DFT results

Cs₃Au₂I [Immm, orthorhombic]; HSE06 (remark: without LO-TO splitting); highest zone-center phonon frequency 70 cm⁻¹
NbMo₄Si [Amm2, orthorhombic], -1% uniaxial strain parallel to [001]; PET-OMat-S (machine-learned potential) (remark: without LO-TO splitting); highest zone-center phonon frequency 291 cm⁻¹
Ca₂HfZrP₄ [P2/m, monoclinic]; r2SCAN; formation energy -1.5 eV per atom
AlInTe₂ [I222, orthorhombic]; PET-OMat-S (machine-learned potential) (remark: doubtful: the cell and its end members may not have kept one structure); energy of mixing from InTe and AlTe in the I4/mcm structure 10.80 meV/atom
LaCuOS [P4/nmm, tetragonal]; PBE0; computed smallest direct gap 3.657 eV [observed: band gap = 3.1 eV (ZrCuSiAs type, direct)]
MgSiO3 post-perovskite [Cmcm], -1% uniaxial strain along [010]; PBEsol; volume 8 Å³ per atom [observed: unstrained MgSiO3 (Pbca): volume = 10.42 Å³/atom (diffraction)]
ScCdPd4 [F-43m]; r2SCAN; volume 17 Å³ per atom
CsLiNiF₆ [P312, trigonal]; PET-OMAD-S (machine-learned potential); volume 16 Å³ per atom
ScPdPtSn [F4̄3m, cubic]; LDA; density of states within about 0.2 eV of the Fermi level 0.484 states/eV per atom; mean Fermi velocity 5.493 10⁵ m/s
Sc₈Zr₂ZnHg [I4/mmm, tetragonal], +2% uniaxial strain parallel to [110]; PBEsol; lowest optical phonon at the zone centre (negative if imaginary) 59.84 cm⁻¹
TiSi3C4 [R3m]; r2SCAN; formation energy -0.3 eV per atom
BiInS₃ [P2₁/m, monoclinic], -0.8% biaxial strain parallel to (010); PBEsol (remark: without LO-TO splitting); highest zone-center phonon frequency 303 cm⁻¹
CdHgS2 [R3m], at 4.5 GPa; Stillinger-Weber (force field); lowest optical phonon at the zone centre (negative if imaginary) 45.05 cm⁻¹
Sn4TiS4Se6 [P3m1], +2.25% biaxial strain in the (0001) plane; SevenNet-l3i5+D3(BJ) (machine-learned potential) (remark: without LO-TO splitting); highest zone-center phonon frequency 301 cm⁻¹
NbMoAl [Imma, orthorhombic]; HSE06; density of states within about 0.2 eV of the Fermi level 0.530 states/eV per atom
Li₂AuSi [F4̄3m, cubic]; BEEF-vdW; volume 14 Å³ per atom